Calculated properties

[PET-MAD-S 1.6 (machine-learned potential)] trigonal V3NbAl2N2 (#156) (remark: without LO-TO splitting): top optical phonon = 529 cm⁻¹
[DFT (PBEsol)] orthorhombic HgBe3S3Se (#25) (remark: without LO-TO splitting): top optical phonon = 607 cm⁻¹
[PET-MAD-S 1.6 (machine-learned potential)] Cu4Al4Se7S (Imm2) (remark: without LO-TO splitting): top optical phonon = 401 cm⁻¹
[DFT (PBEsol)] cubic Cs2PbF6 (#225) (remark: without LO-TO splitting): top optical phonon = 490 cm⁻¹
[SevenNet-0 (machine-learned potential)] rhombohedral Lu3ScO6 (#148) (remark: without LO-TO splitting): top optical phonon = 629 cm⁻¹
[MACE-MPA-0 (machine-learned potential)] tetragonal LaAgC (#129) (remark: without LO-TO splitting): top optical phonon = 448 cm⁻¹
[PET-OMat-S+D3(BJ) (machine-learned potential)] rhombohedral Cd4Hg3S6Se (#160) (remark: without LO-TO splitting): top optical phonon = 290 cm⁻¹
[DFT (PBEsol)] tetragonal CaC2 (#139), (001) in-plane biaxial strain of +4.5% (remark: without LO-TO splitting): top optical phonon = 1867 cm⁻¹ [observed: unstrained CaC2 (I4/mmm): highest zone-centre phonon 1858 cm⁻¹ (Raman)]
[rVV10] monoclinic C18H10Cl2Sb2O4 (#14) (remark: without LO-TO splitting): top optical phonon = 3222 cm⁻¹
[PET-OMat-S (machine-learned potential)] tetragonal Hf4CuAl (#123) (remark: without LO-TO splitting): top optical phonon = 267 cm⁻¹
[hybrid DFT (HSE06)] orthorhombic La2AgAuSn4 (#38) (remark: without LO-TO splitting): top optical phonon = 165 cm⁻¹
[DFT (r2SCAN)] tetragonal Ni2AuZn (#123) (remark: without LO-TO splitting): top optical phonon = 242 cm⁻¹
[DFT (PBEsol)] VPO5 (P42/mbc), +1% uniaxial strain along [001] (remark: without LO-TO splitting): top optical phonon = 1180 cm⁻¹
[PET-OMat-S (machine-learned potential)] monoclinic Ag2ZnGeSe2Te2 (#5) (remark: without LO-TO splitting): top optical phonon = 233 cm⁻¹
[optPBE-vdW] hexagonal LiBeP (#194) (remark: without LO-TO splitting): top optical phonon = 679 cm⁻¹
[SevenNet-l3i5 (machine-learned potential)] tetragonal Sc2FeAl4Sn2 (#139) (remark: without LO-TO splitting): top optical phonon = 382 cm⁻¹